orthorhombic CuSc2Y (Cmcm, No. 63), neutral copper-on-scandium antisite, 32-atom cell, from the pure elements | vdW-DF2 (remark: doubtful: it includes the strain energy of another functional's geometry) | formation energy: 0.09 eV
monoclinic B2Ba2CdO6 (C2/m, No. 12) | HSE06 hybrid DFT | lattice constant a: 9.696 Å | lattice constant b: 5.353 Å | lattice constant c: 6.626 Å | density: 5.548 g/cm³ | mean distance to the nearest neighbour: 1.709 Å | β of the conventional cell: 118.5 ° [experiment: a = 9.63 Å (on the paper's own axes)]
monoclinic SSe2Zn3 (Cm, No. 8), tellurium dopant on a selenium site (site 1 of 4), 1 in 12 | r2SCAN+D3(BJ)-ATM | substitution energy: 0.87 eV
In3BiTe4 (I4/mmm), (100) surface, 12.5 Å film | r2SCAN meta-GGA (remark: doubtful) | density of states within about 0.2 eV of the Fermi level: 0.440 states/eV per atom
tetragonal LaP2Pd4 (P42/mnm, No. 136), neutral native palladium interstitial, 28-atom cell | optB88-vdW | density of states within about 0.4 eV of the Fermi level: 0.508 states/eV per atom
monoclinic PtRu6 (C2/m, No. 12), neutral hydrogen interstitial defect, 35-atom cell | HSE06 hybrid DFT | density of states within about 0.4 eV of the Fermi level: 0.754 states/eV per atom
cubic AsCrMnRu (F-43m, No. 216) | PET-OMat-S (machine-learned potential) | shear modulus (Hill average): 70.08 GPa | Young's modulus (Hill average): 177.8 GPa | elastic constant C11: 208.3 GPa | elastic constant C12: 88.07 GPa | elastic constant C44: 77.65 GPa | Poisson's ratio (Hill average): 0.269
orthorhombic GeMgN2 | AM05 | calculated widest gap near the Fermi level: 2.688 eV | calculated gap between filled and empty levels: 2.688 eV [experiment: GeMgN2 (Pna21): band gap = 4.28 eV (film, optical transmittance)]
α-PbO2-type GeO2, tantalum dopant on a germanium site, 6.25% Ta | r2SCAN meta-GGA | lattice constant a: 4.371 Å | lattice constant b: 5.369 Å | lattice constant c: 4.816 Å | mean distance from the doped site to its 6 nearest neighbours: 1.981 Å | change in volume per atom: 3.203 %
orthorhombic MoSiTi (Pnma, No. 62) | r2SCAN meta-GGA | lattice constant a: 6.729 Å | lattice constant b: 3.349 Å | lattice constant c: 8.056 Å | density: 6.290 g/cm³ | mean distance to the nearest neighbour: 2.517 Å | shortest distance between two atoms: 2.468 Å
rhombohedral La2O6PtZn (R-3, No. 148), (11-20) facet, 5.7 Å film | WC | calculated band gap: 0.51 eV
Ga4NP2Sb (P3m1), (11-20) surface, 5.7 Å film | SOGGA (remark: doubtful: it includes the strain energy of another functional's geometry) | surface energy: 0.46 J/m2
monoclinic Pd5Pt (C2/m, No. 12), (100) facet, 6.7 Å film | DFT-LDA | density of states within about 0.2 eV of the Fermi level: 2.482 states/eV per atom
tetragonal Ag8Sc (I4/mmm, No. 139), (110) facet, 12.2 Å film | DFT (PBEsol) | surface energy: 1.04 J/m2
Mg3Au2In (P4/mmm), (101) surface, 9.4 Å film | DFT (PBEsol) (remark: doubtful) | density of states within about 0.2 eV of the Fermi level: 0.353 states/eV per atom
tetragonal Cu4Si (I4/m, No. 87) | r2SCAN meta-GGA | lattice constant a: 5.629 Å | lattice constant c: 3.647 Å | density: 8.113 g/cm³ | mean distance to the nearest neighbour: 2.480 Å | mean distance from Si to its 12 nearest neighbours: 2.533 Å [experiment: Cu4Si (phase not stated): density = 7.53 g/cm³]
hexagonal BaCdOPo (P63mc, No. 186), (11-20) facet, 4.5 Å film | HSE06 hybrid DFT | calculated band gap: 2.79 eV
ZrAuAl2 (Cmcm), (100) surface, 10.2 Å film | HISS | work function: 4.49 eV
orthorhombic Hf3IrMn3Ti (Pmmm, No. 47) | DFT (PBEsol) | mean distance from Ti to its 8 nearest neighbours: 2.663 Å
orthorhombic Ag2BaBi2 (Cmme, No. 67), gold dopant on a bismuth site (5-fold site), 1 in 12 | r2SCAN meta-GGA | substitution energy: 0.38 eV
trigonal AlAs3Ga2In3Sb3 (P31m, No. 157) | HSE06 hybrid DFT | volume: 28.7 Å³/atom
tetragonal CdMg2N2 (I4/mmm, No. 139) | DFT-LDA | density of states within about 0.2 eV of the Fermi level: 0.222 states/eV per atom
monoclinic Hf5Te8 (C2/m, No. 12), neutral missing hafnium atom (site 1 of 3), 26-atom cell, Hf-rich | HSE06 hybrid DFT (remark: doubtful: it includes the strain energy of another functional's geometry) | formation energy: 0.21 eV
trigonal C3Nb4TaV (P3m1, No. 156) | PBEsol+DMFT | largest lasting moment of a d shell in the paramagnet: 0.179 μB | largest instantaneous moment of a d shell: 1.800 μB
cubic AlCr3 (Pm-3n, No. 223), lead dopant on an aluminum site, 1 in 8 | mBEEF | substitution energy: 2.82 eV
monoclinic ordered MoS1.25Se0.5Te0.25 (Pm, No. 6), 2D sheet, 1 layer | rVV10 | calculated band gap: 1.47 eV
Cu2ZnGeTe4 (I-42m), Sn substituting for Zn, 1 in 4 | r2SCAN+SOC (remark: doubtful: it includes the strain energy of another functional's geometry) | substitution energy: 1.54 eV
HfTa7C8 (P2/m) | r2SCAN meta-GGA | density of states within about 0.4 eV of the Fermi level: 0.287 states/eV per atom
orthorhombic Cd2S2TeZn (Imm2, No. 44) | r2SCAN+D4 | volume: 26.0 Å³/atom
hexagonal CSb2Ti6 (P-62m, No. 189), silicon dopant on a carbon site, 1 in 6 | DFT (PBEsol) | density of states within about 0.4 eV of the Fermi level: 0.893 states/eV per atom
tetragonal Ni2Si2Yb (I4/mmm, No. 139), (100) facet, 7.8 Å film | SevenNet-l3i5 (machine-learned potential) | surface energy: 1.22 J/m2
Ge2Bi2Se5, Br substituting for Se (next to 3 Bi) in a sheet, 20% Br | HSE06 hybrid DFT | calculated widest gap near the Fermi level: 1.203 eV | calculated gap between filled and empty levels: 0.000 eV